First-principles data

Nb3In (P4/mmm, #123); rev-vdW-DF2 (remark: doubtful); average Fermi velocity: 3.073 10⁵ m/s
CaH2 (calcium hydride) (P42/mnm, #136); r²SCAN; median photon energy of the optical transitions: 7.072 eV; relative energy vs. the P63/mmc polymorph: 62.36 meV/atom
NiAu5 (P2/m); EAM (force field); lowest optical phonon frequency at Γ (imaginary shown as negative): 69.45 1/cm
FePtSe (P-3m1); PBEsol+DMFT; largest paramagnetic-state d-shell local moment at long times: 2.091 Bohr magnetons; largest instantaneous d-shell magnetic moment: 2.530 Bohr magnetons
ScCoGeC (Pmc21, #26); HSE; formation enthalpy: 0.11 eV per atom
InAl5SbAs5 (P3m1, #156); GGA-PBEsol; volume per atom: 24.8 Å^3/atom
ZnIn3AsTe4 (P1, #1), ordering with P1 symmetry, 44% of pairs unlike; HSE; volume per atom: 33.0 Å^3/atom
MgZn2SeTe2 (P3m1, #156); PET-OMat-S (machine-learned potential); B_0: 42 GPa
ThCr2Si2-type BaRh2As2; rev-vdW-DF2; density of states within about 0.2 eV of the Fermi energy: 0.700 states/eV per atom
HfRhP (Pnma, #62), +1.5% equibiaxial strain in (001); TM; density of states within about 0.4 eV of the Fermi energy: 0.233 states/eV per atom
C9H5F3MoO3 (P1), at 4 GPa; rVV10; volume per atom: 10.0 Å^3/atom; vs observed: C9H5F3MoO3 (P1) at ambient pressure: volume = 12.06 Å³/atom (123 K, diffraction)
TlPtPO6 (P312, #149); r²SCAN; calculated lowest direct bandgap: 1.167 eV